{"formula": "silver hydride", "sg": "No. 194", "xc": "WC", "volume [Å³ per atom]": 9.9}
{"formula": "corundum-type vanadium(III) oxide", "measured": "volume = 9.91 Å³/atom (diffraction)", "xc": "r2SCAN+rVV10", "volume [Å³ per atom]": 9.9}
{"formula": "In3Ge", "sg": "No. 139", "xc": "PET-OMat-S (machine-learned potential)", "remark": "doubtful: it relaxed to a cell whose proportions differ from the given one's by over 8%", "shear modulus (Hill average) [GPa]": 14.13, "Young's modulus (Hill average) [GPa]": 38.51, "elastic constant C11 [GPa]": 60.44, "elastic constant C12 [GPa]": 39.84, "elastic constant C13 [GPa]": 37.74, "elastic constant C33 [GPa]": 68.59}
{"formula": "ScNi4Cu", "sg": "F-43m", "xc": "TM", "volume [Å³ per atom]": 12.2}
{"formula": "GeSi3", "sg": "No. 115", "case": "external pressure of 2 GPa", "xc": "HSE06 hybrid DFT", "computed band gap [eV]": 0.92}
{"formula": "Rb2LaScS4", "sg": "No. 164", "xc": "GGA-PBEsol", "volume [Å³ per atom]": 26.6}
{"formula": "Mg2Sc2Ni", "sg": "No. 139", "case": "(001) biaxial strain, ε = -1%", "xc": "GGA-PBEsol", "density of states within about 0.2 eV of the Fermi level [states/eV per atom]": 0.591, "energy relative to the unstrained cell [meV/atom]": 1.133, "mean in-plane stress, positive in tension [GPa]": -0.673}
{"formula": "SrCa2Au", "sg": "No. 99", "xc": "GGA-PBEsol", "bulk modulus [GPa]": 26}
{"formula": "TaAg2Cu3", "sg": "No. 99", "xc": "HSE06 hybrid DFT", "volume [Å³ per atom]": 14.9}
{"formula": "Ga8Sb7P", "sg": "No. 216", "xc": "PET-OMAD-S+D3(BJ) (machine-learned potential)", "energy of mixing from GaP and GaSb in the F-43m structure [meV/atom]": 24.84}
{"formula": "ZnReO3", "sg": "No. 148", "xc": "HSE06 hybrid DFT", "lowest optical phonon at the zone centre (negative if imaginary) [cm⁻¹]": 163.9}
{"formula": "Sr2CuO2Cl", "sg": "R-3m", "xc": "r2SCAN meta-GGA", "density [g/cm³]": 3.986, "mean distance to the nearest neighbour [Å]": 2.224, "lattice constant a [Å]": 4.012, "lattice constant c [Å]": 27.46, "mean distance from the Cl site to its 6 nearest neighbours [Å]": 3.144}
{"formula": "VPt2Al", "sg": "No. 225", "xc": "LDA (VWN)", "density of states within about 0.2 eV of the Fermi level [states/eV per atom]": 1.248, "mean Fermi velocity [10⁵ m/s]": 2.558, "spin polarisation near the Fermi level [%]": 43.94, "largest spin moment on one atom [μB]": 1.273}
{"formula": "PtPbF6", "sg": "No. 148", "xc": "r2SCAN meta-GGA", "static dielectric constant": 9.1}
{"formula": "EuVNiAs2", "sg": "I-4m2", "xc": "N12", "formation energy [eV per atom]": -0.76}
{"formula": "trilithium phosphate", "sg": "No. 215", "measured": "Li3PO4 (phase not stated): formation enthalpy = -2095.8 kJ/mol (298.15 K)", "xc": "SevenNet-0 (machine-learned potential)", "formation energy [eV per atom]": -2.27}
{"formula": "MgNbI4", "sg": "R-3m", "case": "on the lattice of MgVI4", "xc": "PBEsol+SOC", "density of states within about 0.2 eV of the Fermi level [states/eV per atom]": 0.626}
{"formula": "CdZn3S3Te", "sg": "No. 156", "xc": "Stillinger-Weber (force field)", "bulk modulus [GPa]": 92}
{"formula": "CrZrWN3", "sg": "No. 156", "xc": "TM", "formation energy [eV per atom]": -0.71}
{"formula": "Pb2SSe2Te", "sg": "No. 156", "xc": "DFT-LDA", "remark": "doubtful: this method may have relaxed the cell to another structure than the given one", "volume [Å³ per atom]": 26.3}
{"formula": "SnGe2SiTe8", "sg": "No. 81", "xc": "GGA-PBEsol", "lowest optical phonon at the zone centre (negative if imaginary) [cm⁻¹]": 11.32}
{"formula": "magnesium selenide", "sg": "No. 136", "xc": "r2SCAN meta-GGA", "remark": "without LO-TO splitting", "highest zone-center phonon [cm⁻¹]": 316}
{"formula": "niobium-germanium", "sg": "No. 221", "measured": "Nb3Ge (β-W type, Pm-3n): density = 8.47 g/cm³ (X-ray density)", "xc": "r2SCAN meta-GGA", "density [g/cm³]": 8.536, "mean distance to the nearest neighbour [Å]": 2.891, "lattice constant a [Å]": 4.089, "mean distance from the Nb site to its 12 nearest neighbours [Å]": 2.891}
{"formula": "Cu3ScS4", "sg": "No. 65", "xc": "PET-OMat-S (machine-learned potential)", "lowest optical phonon at the zone centre (negative if imaginary) [cm⁻¹]": -147.3}